DFT results

crystal; symmetry; system; theory; result; measured
titanium oxide (Ti4O5); I4/m, #87; -; r2SCAN+rVV10; "smallest principal plasma frequency ħω_p 3.07 eV; flat-surface solar absorptance 25 %; Q_LSP (−ε′/ε″) at 633 nm 1.49; optical reflectance for 633 nm light 78 %; ΔR between polarizations at 633 nm 4 points; daylight transmittance at a film thickness of 10 nm 44 %"; -
Zr2Rh; I4/mcm; -; isotropic Eliashberg theory in PBEsol; T_c (isotropic Migdal–Eliashberg) 14.7 K; superconducting temperature = 11.1 K (C16)
gallium aluminum oxide (GaAlO3); R3m, #160; temperature: 300, carriers: electrons, doping: 19; r2SCAN; "μ_e (AMSET, 300 K, second-best axis) 208 cm² V⁻¹ s⁻¹; ratio of POP to total scattering rate for electrons in the pristine crystal at T = 300 K 95 %; inverse electron lifetime due to polar phonons in the impurity-free crystal at 300 K 26.4 per ps; AMSET-calculated mobility at 300 K for an electron concentration of 10¹⁹ cm⁻³ 139 cm² V⁻¹ s⁻¹; AMSET n-type conductivity at 300 K for n = 10¹⁹ cm⁻³ 222 S/cm; zT_max (n-type, 300 K, assumed κ_lat) 0.10"; -
barium chlorite; C2/m, #12; -; r2SCAN+rVV10; ΔH_f -0.98 eV/atom; Ba(ClO2)2 (phase not stated): formation enthalpy = -162.6 kcal/mol (298 K)
intermetallic Li4PdPt; P6/mmm, #191; -; r2SCAN, from the optical spectrum; plasma frequency of the Drude term 5.61 eV; -
NaTaWB6; R3m; -; r2SCAN; "minimum over directions of the r2SCAN phonon-limited resistivity ρ at 300 K 13.91 μΩ cm; resistivity ratio of the least conductive to the most conductive direction at the r2SCAN level 1.23; phonon-limited resistivity at 77 K from the Ziman formula (r2SCAN) 1.47 μΩ cm; r2SCAN phonon-limited TCR at 300 K 0.479 % per K; Drude relaxation time at 300 K (r2SCAN) 34.3 fs; intraband plasma energy at the r2SCAN level 2.99 eV"; -
baria; P63/mmc, #194; -; r2SCAN; static relative permittivity 32.7; BaO (Fm-3m): static permittivity = 34 (dielectric measurement up to radio frequencies)
Ni3Si7P10; C2, #5; -; r2SCAN; ΔH_f -0.29 eV/atom; -
KGeF3; Pnma, #62; -; r2SCAN; average volume per atom 18.4 A^3/atom; -
CsAl2S3Br; C2, #5; -; r2SCAN, of the electrons alone, at long wavelengths; "birefringence δ 0.130; refractive index n 1.778"; -
intermetallic PdGa; Pm-3m, #221; -; r2SCAN; ΔH_f -0.56 eV/atom; PdGa (P213): formation enthalpy = -143 kJ/mol (give or take 0.024, by high-temperature direct synthesis calorimetry)
YPd2Au; P4/mmm; -; r2SCAN; "calculated density 11.63 g/cm³; cohesion energy 4.80 eV/atom; density of states at the Fermi level 0.178 per eV per atom"; -
titanium tantalum antimonide (Ti3Ta2Sb); P-3m1, #164; -; r2SCAN; magnetic moment 0.00 μB/atom; -
intermetallic Na2BaZn; P4mm, #99; -; r2SCAN; "calculated density 2.89 g/cm³; cohesion energy 1.42 eV/atom; density of states at the Fermi level 0.392 per eV per atom"; -
caesium arsenate; I-42m, #121; -; HSE06; calculated direct band gap 4.92 eV; -
LaCo3O6; C2/m; -; r2SCAN+U; B_0 163 GPa; -
lithium nickel antimonide (LiNiSb); P-43m, #215; -; r2SCAN; magnetic moment 0.00 μB/atom; -
barium lanthanum copper sulfide (BaLaCuS3); P21/m, #11; -; r2SCAN; calculated band-gap energy 1.05 eV; -
lithium tantalum oxide (Li7TaO6); R3, #146; -; r2SCAN; "maximum thickness-mode coupling k_t² for longitudinal bulk acoustic waves 2.4 %; d_33,max 6.4 pC/N; e_33,max 0.64 C m⁻²; maximum e31,f 0.81 C m⁻²; maximum piezoelectric voltage constant g_33 58.8 mV m/N; maximum piezoelectric energy-harvesting FOM (e31,f)²/(ε_0ε_r) 6.3 GPa"; -
barium zirconium nitride (BaZrN2); P4/nmm, #129; -; r2SCAN; "optical dielectric constant 6.78; lowest optic-mode frequency ω_opt,min 78 cm-1; wavenumber of the highest vibrational mode at the Brillouin zone center with TO–LO splitting 746 cm-1; refractive index for light polarised along the slowest principal axis 2.63; maximum principal value of the zirconium Born effective charge tensor 4.55 e"; -
cadmium tin selenide (Cd3SnSe5); C222, #21; -; r2SCAN+rVV10; "calculated density 5.46 g/cm³; signed distance to the hull of all other phases (positive above) 21 meV/atom; cohesion energy 2.94 eV/atom"; -
intermetallic LaPb2; Cmmm, #65; -; anisotropic Eliashberg theory in PBEsol; superconducting transition temperature from anisotropic Eliashberg theory 0.4 K; -
thallium copper titanium sulfide (Tl2Cu2TiS4); P42/mcm, #132; temperature: 300; r2SCAN; "average LTC at 300 K excluding isotope scattering, from r2SCAN Boltzmann transport calculations 0.77 W/mK; mean relative phonon linewidth at 300 K (r2SCAN) 6.5 %; wave-like tunneling fraction of the lattice thermal conductivity at 300 K calculated with r2SCAN 20 %; four-phonon scattering fraction for heat-carrying modes at 300 K from the Boltzmann transport equation with r2SCAN 26 %; phonon mean-free-path at a normalised accumulated thermal conductivity of 0.5 at 300 K (Peierls–Boltzmann equation, r²SCAN) 3.5 nm"; -
cubic lutetium digermanate; -; -; r2SCAN; "calculated density 8.53 g/cm³; signed distance to the hull of all other phases (positive above) -41 meV/atom; cohesion energy 6.14 eV/atom"; -